First-principles data

[HSE06 hybrid DFT] calcium magnesium silicide (P4/nmm): calculated energy band gap = 0.5 eV [observed: CaMgSi (Pnma): band gap 0.26 eV (photoemission)]
[r2SCAN meta-GGA] SrCo2Al9 (P6/mmm): intraband plasma frequency = 3.36 eV, Fermi-surface rms average of vF = 7.73 ×10⁵ m/s, ρλ = 33.8 ×10⁻¹⁶ Ω m², ωp,min = 2.95 eV, maximum plasma frequency = 4.07 eV, resistivity–mean free path product along the best axis = 23.6 ×10⁻¹⁶ Ω m²
[r2SCAN+U] CaFeSn2O6 (P4_2/nmc): ab-plane effective electron mass = 0.29 m_0, electron effective mass me* along the c direction = 0.33 m_0
[r2SCAN meta-GGA] Hf2Ir3Al9 (Cmcm): N(EF) including spin-orbit coupling = 0.11 per eV per atom, cohesive energy with SOC = 5.36 eV/atom
[r2SCAN meta-GGA] Mn23B2C4 (Imm2): site-projected magnetic moment of B = 0.06 μ_B
[r2SCAN+U] KCeCdCl6 (P-31c): cell volume per atom = 32 Å3/atom
[r2SCAN+U+rVV10] KCdVCl6 (Cc): max. atomic-sphere spin moment ms = 1.75 μ_B, stabilization energy of the best altermagnetic state over the best competing magnetic state = -0.6 meV per magnetic atom
[r2SCAN meta-GGA] Ce2O(PO4)2 (Cmce): average Bader charge of Ce = 2.54 e, average Bader charge of P = 3.89 e, average Bader charge of O = -1.43 e
[r2SCAN+U] Tl2MoF6 (P-3m1): saturation magnetisation μ_0M_s = 0.16 T
[r2SCAN+rVV10] Cs4HI2Br (P2/m): average electron effective mass = 0.71 m_0
[r2SCAN+rVV10] Y5Bi4Te (Immm): Te 5s-band center vs. EF (occupied states) = -12.68 eV, Te 5p orbital occupancy per atom = 4.6, Te 5p-band center vs. EF (occupied states) = -4.38 eV
[r2SCAN with spin–orbit coupling] Ni3Pt3Al2 (Pmmm): magnetic anisotropy constant K = 0.44 MJ/m³, magnetic anisotropy energy (MAE) = 0.096 meV per magnetic atom, magnetization due to electron spin = 0.20 T
[r2SCAN+rVV10 shifted to the HSE06 gap] C18H18O4S2 (C2): photon energy hν at the 1 per micron onset of direct absorption = 3.57 eV, calculated absorption onset relative to the band gap = 0.16 eV, photon energy hν at the 10 per micron onset of direct absorption = 3.63 eV, absorption coefficient at 589 nm from direct transitions = 0.00 per μm, ideal solar conversion efficiency of a 0.5 micron thick PV cell without phonon-assisted absorption = 1.0 %
[r2SCAN meta-GGA] LaY3Co8 (R3m): site-projected magnetic moment of La = -0.31 μ_B
[r2SCAN meta-GGA] Sc5Rh6Al (Immm): C44 = 65.1 GPa, C55 = 82.0 GPa, C66 = 63.9 GPa
[r2SCAN meta-GGA] Na2CaHfSe4 (P2/m): Hf 5d orbital occupancy per atom = 2.5, Se 4p orbital occupancy per atom = 5.0, occupied Se 4p band center relative to the valence band maximum = -2.04 eV